DFT results

compound & symmetry & system & theory & remark & result & measured \\
\hline
W-Ir compound WIr & No. 123 & (1 1 0) face, 5.8 Å thin film & DFT (PBEsol) & - & work function Φ 4.87 eV & - \\
MoWS₃Se & No. 8 & two-dimensional crystal, thickness of 3 layers & r²SCAN+D3(BJ) & doubtful & electron affinity χ 5.20 eV & - \\
TiCo5 & Cmmm & (100) surface, 3.5 Å film & r2SCAN meta-GGA & doubtful & average nearest-neighbor distance ⟨d_NN⟩ 2.405 Å; film thickness measured between the outermost atomic centers 2.478 Å; closest atom–atom distance 2.357 Å & - \\
Cd₃SnSe₄ (cadmium tin selenide) & No. 121 & (1 0 0) face, 12.5 Å thin film & AM05 & doubtful: it includes the strain energy of another functional's geometry & surface energy γ 0.57 J m-2 & - \\
NaSr₂Ta₃O₉ (sodium strontium tantalum oxide) & No. 164 & Na_Sr⁰, 30-site supercell, all Δμ = 0 relative to the elemental phases & SevenNet-0 (machine-learned potential) & - & E_form 1.08 eV & - \\
MgSeO4 & I-4 & (100) surface, 8.1 Å film & HSE06 hybrid DFT & doubtful: it includes the strain energy of another functional's geometry & surface energy γ 0.39 J m-2 & - \\
MgAs₂ (magnesium arsenide) & No. 98 & Ca_Mg, 1 in every 8 substituted & r2SCAN meta-GGA & - & lattice parameter a 8.023 Å; length of lattice vector c 4.647 Å; ⟨d_NN⟩ (dopant site, 4-fold coordination) 2.880 Å; ΔV/V (per-atom volumes) 2.952 % & - \\
Ag-Ni-Pd-Sn compound AgNi₃PdSn & No. 160 & - & r2SCAN meta-GGA & - & V/N 14.2 Å³ per atom & - \\
La-Y-Au-Zn compound LaYAuZn & No. 99 & (1 1 0) face, 5.1 Å thin film & r2SCAN meta-GGA & - & work function Φ 3.04 eV & - \\
ScFeAl & Amm2 & neutral Sc vacancy (next to 5 Al, 7 Fe and 4 Sc), 36-atom cell, from the pure elements & r2SCAN meta-GGA & - & E_form 3.05 eV & - \\
Ti-Mo-Al compound TiMo₆Al & No. 200 & Ge_Al, 1 in every 4 substituted & MACE-MPA-0 (machine-learned potential) & - & ΔE_sub 0.22 eV & - \\
Sc-Au-Ag compound ScAuAg & No. 123 & (1 1 0) face, 9.9 Å thin film & HSE06 hybrid DFT & doubtful: it includes the strain energy of another functional's geometry & surface energy γ 1.20 J m-2 & - \\
Pt-Ni-Cu-Al compound PtNi₂Cu₃Al₆ & No. 42 & - & BEEF-vdW & - & D(E) averaged from about 0.4 eV below to about 0.4 eV above E_F 0.240 states/eV per atom & - \\
Mg-Sc-Pd-Ni compound MgScPdNi & No. 216 & Pd_Sc⁰, supercell of 32 atoms & DFT-LDA & - & D(E) averaged from about 0.4 eV below to about 0.4 eV above E_F 0.581 states/eV per atom & - \\
Nb-Pd compound Nb₅Pd₂ & No. 139 & (1 0 0) face, 6.6 Å thin film & r²SCAN+SOC & - & work function Φ 3.74 eV & - \\
Ge₃SeTe₂(112̄0) surface & No. 156 & 6.1 Å thin film & HSE06 hybrid DFT & - & electron affinity χ 4.20 eV & - \\
Sc-Ru-Ga-Al compound Sc₃RuGa₂Al₃ & No. 189 & (101̄0) face, 22.9 Å thin film & HSE06 hybrid DFT & - & theoretical band-gap energy 0.00 eV & - \\
ordered Rb₀.₅Li₀.₅Br(1 0 0) surface & No. 71 & 10.7 Å thin film & HISS & - & IP 7.11 eV & - \\
In₄N₃P & No. 156 & V_N⁰ (site 2 of 3), 32-site supercell, all Δμ = 0 relative to the elemental phases & PET-OMat-S (machine-learned potential) & - & E_form 1.10 eV & - \\
Mg2WPd9 & P4/mmm & - & MACE-MPA-0 (machine-learned potential) & - & V/N 15.6 Å³ per atom & - \\
PbCdAsP(0 1 0) surface & No. 9 & 12.9 Å thin film & r²SCANh & - & theoretical direct band gap 0.766 eV & - \\
LaAuAgGe₂ (lanthanum gold silver germanide) & No. 119 & - & vdW-DF-cx & - & D(E) averaged from about 0.4 eV below to about 0.4 eV above E_F 0.274 states/eV per atom & - \\
beta-distrontium silicate & No. 14 & Ge_O (site 3 of 4), 1 in every 16 substituted & HSE06 hybrid DFT & - & lattice parameter a 5.758 Å; cell parameter along the b axis 7.524 Å; length of lattice vector c 11.63 Å; ΔV/V (per-atom volumes) 9.895 % & - \\
EuPtGe (europium platinum germanide) & No. 198 & - & DFT (PBEsol) & - & V/N 22.5 Å³ per atom & volume 23.38 Å³/atom (diffraction) \\